First-principles data

VBO<sub>3</sub> in R-3c (on the lattice of CrBO3) was studied in HSE03, where its magnetic moment per atom equals 0.40 μ_B/atom. In the lab, unstrained VBO3 (R-3c) shows a saturation moment per atom of 0.362 μB (single crystal, static magnetisation).

CdB<sub>2</sub>ZrO<sub>6</sub> in R-3 (+1% biaxial strain in the (0001) plane) was studied in GGA-PBE, where its unit cell dimension a equals 4.995 angstrom, its unit-cell edge length c equals 15.76 angstrom, its density equals 4.699 g cm⁻³, its mean nearest-neighbour distance equals 1.561 angstrom, its minimum distance from O to its nearest neighbors equals 1.389 angstrom and its maximum first-shell O–neighbour separation r<sub>max</sub> equals 1.389 angstrom.

AgMo<sub>3</sub> in Pm-3n was studied in PET-OMat-S (machine-learned potential), where its cell volume per atom equals 16.0 Å³ per atom.

Bi<sub>2</sub>Mg<sub>2</sub>Ca in P-3m1 (-4.5% uniaxial strain along [11-20], other dimensions held) was studied in GGA-PBEsol, where its min. optical phonon freq. at Γ (imag. as negative) equals 58.96 cm^-1.

Ni<sub>3</sub>PtFe<sub>4</sub> in P4/mmm was studied in EAM (force field), where its Voigt–Reuss–Hill shear modulus equals 48.17 GPa, its aggregate Young's modulus Y (VRH) equals 130.9 GPa, its elastic stiffness c11 equals 174.6 GPa, its elastic stiffness c12 equals 147.9 GPa, its elastic stiffness c13 equals 141.4 GPa and its elastic stiffness c33 equals 175.0 GPa.

Within GGA-PBE, TaNbN2 in Ama2 is found to have a cell volume per atom of 10.9 Å³ per atom.

SnZnPAs in P3m1 was studied in DFT-LDA, where its ΔH<sub>f</sub> equals -0.13 eV per atom.

InB<sub>2</sub>AlN<sub>4</sub> in P-4m2 was studied in PET-OMat-S (machine-learned potential), where its elastic stiffness c44 equals 146.4 GPa, its Poisson's ratio ν<sub>H</sub> in the Hill approximation equals 0.250, its longitudinal sound velocity v<sub>l</sub> (polycrystalline) equals 9.018 km/s, its transverse elastic wave velocity in the polycrystal equals 5.207 km/s and its θ<sub>D</sub> from the mean sound velocity equals 822.1 K.

Within LAK, TaLaN<sub>2</sub>F<sub>2</sub> in Cmc2<sub>1</sub> (+3.38% shear strain between [001] and [010]) is found to have a computed E<sub>gap</sub> of 2.90 eV.

Within vdW-DF-cx, MnCl<sub>2</sub> in C2/m is found to have a cell volume per atom of 22.3 Å³ per atom.

A freestanding sheet of Sb<sub>2</sub>S<sub>3</sub> was studied in PBE+D4, where its VBM depth below vacuum equals 5.75 eV.

Within DFT-LDA, Mg<sub>2</sub>GeSiN<sub>4</sub> in Pc (+1% uniaxial strain along [100]) is found to have an electron effective mass m* of 0.32 m_e.

Within HSE, MoWO<sub>6</sub> in P4/mmm is found to have a computed min. direct gap of 1.175 eV.

Within vdW-DF-cx, orthorhombic WTe<sub>2</sub> (+2.25% shear strain between [010] and [100]) is found to have a DOS within ~0.4 eV of E<sub>F</sub> of 0.296 states/eV per atom.

Within GGA-PBEsol, B1 CaSe is found to have a one-third of the trace of the high-frequency dielectric tensor of 5.840, a direction-averaged n(0) of 2.417 and a n<sub>e</sub> − n<sub>o</sub> of 0.000. Measurements on it find an electronic permittivity of 5.04 (rock-salt) and a refractive index of 2.274 (B1, at 589 nm).

AlInCu<sub>2</sub>Fe<sub>2</sub> in P-6m2 (at 10 GPa) was studied in GGA-PBE, where its electronic density of states at the Fermi level N(E<sub>F</sub>) equals 0.985 states/eV per atom, its spin polarization P close to the Fermi level equals -64.36 % and its maximum spin magnetic moment on a single atom equals 2.204 μ_B.

Within GGA-PBEsol, Mn<sub>2</sub>SiTeO<sub>7</sub> in Cm (-0.8% biaxial strain in the (001) plane) is found to have a maximum first-shell Si–neighbour separation r<sub>max</sub> of 1.865 angstrom and an out-of-plane strain normal to (001) of 0.406 %.

A freestanding sheet of In<sub>2</sub>SbCl was studied in vdW-DF-C09, where its electron effective mass m* equals 0.28 m_e.

Nb<sub>2</sub>LiNaO<sub>6</sub> in R3 was studied in GGA-PBE, where its unit cell dimension a equals 5.393 angstrom, its unit-cell edge length c equals 14.00 angstrom, its density equals 4.402 g cm⁻³ and its mean nearest-neighbour distance equals 1.960 angstrom.

Within PBE+U, PtB<sub>2</sub>CrO<sub>6</sub> in R-3 is found to have a ΔH<sub>f</sub> of -2.09 eV per atom.

Within GGA-PBE, fluorite-type Ga<sub>2</sub>Pt is found to have a cell volume per atom of 18.1 Å³ per atom. Measurements on Ga2Pt (Fm-3m) find a volume of 17.21 Å³/atom (diffraction).

Within rev-vdW-DF2, ZrTa<sub>2</sub>HfSi<sub>4</sub> in Pmm2 (+2% biaxial strain in the (001) plane) is found to have a cell volume per atom of 17.3 Å³ per atom.

cubic TiBaO<sub>3</sub> was studied in MS2, where its computed E<sub>gap</sub> equals 2.14 eV. Measurements on it find a band gap of 3.41 eV (thermal gap from high-temperature equilibrium conductivity (above 600 C), conductivity minimum vs PO2).

CoNiO2 in R-3m (-0.75% uniaxial strain along [0001]) was studied in PET-OMat-S (machine-learned potential), where its cell volume per atom equals 9.6 Å³ per atom.

TiHfSi<sub>2</sub>O<sub>8</sub> in I-4m2 was studied in MACE-MPA-0 (machine-learned potential), where its cell volume per atom equals 10.5 Å³ per atom.

Within MACE-MPA-0 (machine-learned potential), InSbTe<sub>3</sub> in Immm (at 4 GPa) is found to have a cell volume per atom of 29.4 Å³ per atom.

A freestanding sheet of HgPbSe<sub>2</sub> (+1.5% biaxial strain in its plane) was studied in GGA-PBEsol (remark: doubtful), where its VBM depth below vacuum equals 5.97 eV.

Within GGA-PBEsol, Hf<sub>2</sub>LaNaO<sub>6</sub> in P4/mmm is found to have a ΔH<sub>f</sub> of -3.38 eV per atom.

SnS<sub>2</sub> in P4<sub>2</sub>/nmc was studied in PBE+D3(BJ), where its computed min. direct gap equals 0.857 eV. In experiments on SnS2 (CdI2 type (C6), P-3m1), the smallest direct gap is 2.88 eV (direct transition, optical absorption).

Within PET-OMAD-S (machine-learned potential), Ga<sub>2</sub>YN<sub>3</sub> in Immm is found to have a min. optical phonon freq. at Γ (imag. as negative) of -216.9 cm^-1.

AlNaNBr in R3m (at 2 GPa) was studied in PET-MAD-S 1.6 (machine-learned potential), where its cell volume per atom equals 21.5 Å³ per atom.

TiZrO<sub>4</sub> in P-4m2 was studied in rSCAN (remark: doubtful), where its electron effective mass m* equals 1.19 m_e.